Crystal & Symmetry & System & Method & Remark & Result & experiment \\
\hline
Ni1 Sc3 Si3 & C2/m, No. 12 & biaxial ε_∥ = -4.5%, (001) plane & WC & - & density of states within about 0.4 eV of the Fermi level 0.600 states/eV per atom & - \\
ferroelectric orthorhombic HfO2 & - & - & PBE & - & shear modulus (Hill average) 109.5 GPa; Young's modulus (Hill average) 278.7 GPa; Poisson's ratio (Hill average) 0.273; longitudinal speed of sound in a polycrystal 5.817 km/s; transverse speed of sound in a polycrystal 3.252 km/s & HfO2 (P21/c): shear modulus = 109.2 GPa (powder, sonic resonance at room temperature); HfO2 (phase not stated): Young's modulus = 220 GPa, Poisson's ratio = 0.2 \\
N2 W1 Zr1 & Imm2, No. 44 & - & PET-OMat-S (machine-learned potential) & - & formation energy -0.98 eV/atom & - \\
Ir1 Si2 & Fm-3m, No. 225 & -2.4% uniaxial deformation along [001] & rSCAN & - & calculated band gap 0.00 eV & - \\
Al1 Cl3 & - & two-dimensional (2D) nanosheet, in-plane strain: +2%, biaxial & HSE06@PBE & - & ionization potential 9.00 eV & - \\
S1 Te1 Zn2 & P-4m2, No. 115 & biaxial ε_∥ = -1.5%, (110) plane & Stillinger-Weber (force field) & - & lowest optical phonon at the zone centre (negative if imaginary) 121.1 cm⁻¹ & - \\
Mg2 S3 Se1 Zn2 & Pm, No. 6 & - & PBEsol & doubtful: it includes the strain energy of another functional's geometry & formation energy -1.03 eV/atom & - \\
Pb2SiSe4 & P21/c & - & GFN1-xTB (tight binding) & - & volume 25.4 Å³/atom & volume = 27.97 Å³/atom (diffraction) \\